Sn3Si5 (space group P-43m) by revPBE -> mean electron effective mass 0.18 m_e
rock-salt BaS (space group Fm-3m), -2.4% biaxial strain in the (110) plane, other dimensions held by GW (G0W0@PBE) -> calculated band gap 3.25 eV; vs measured: unstrained BaS (Fm-3m): band gap 4.0 eV
stishovite (SiO2) (space group P4_2/mnm), -1% uniaxial strain along [110] by GGA-PBEsol -> lattice constant a 4.174 Å, lattice constant c 2.687 Å, density 4.262 g/cm³, mean distance to the nearest neighbour 1.767 Å, shortest distance from Si to its first shell of neighbours 1.764 Å, longest distance from Si to its first shell of neighbours 1.812 Å; vs measured: unstrained SiO2 (P42/mnm): a = 4.178, c = 2.666 Å (powder X-ray diffraction); unstrained SiO2 (stishovite, P42/mnm): density 4.28 g/cm³ (298 K, crystallographic)
cubic AgZn (space group Fd-3m), on the lattice of LiZn by GGA-PBEsol -> density of states within about 0.2 eV of the Fermi level 0.228 states/eV per atom, mean Fermi velocity 14.67 10⁵ m/s
tetragonal MgZnO2 (space group P4/mmm), -1.2% biaxial strain in the (001) plane by PBEsol on HSE06 bands + spin-orbit coupling -> electron mobility at 300 K (mean over directions) 311.6 cm²/(V s), electron mobility at 300 K (in the strained plane, on average) 319.8 cm²/(V s), electron mobility at 300 K (normal to the strained plane) 295.1 cm²/(V s)
cubic NbW (space group Pm-3m) by PET-OMAD-S (machine-learned potential) -> bulk modulus 216 GPa
B1 ZrN, -1% biaxial strain in the (001) plane by GGA-PBEsol -> phonon-limited resistivity at 300 K 10.5 μΩ cm; vs measured: unstrained ZrN (rock-salt, Fm-3m): resistivity 13.6 μΩ cm (bulk, approximate)
maldonite (Au2Bi) by HSEsol -> calculated band gap 0.00 eV; vs measured: band gap 0 eV (a metal, no gap)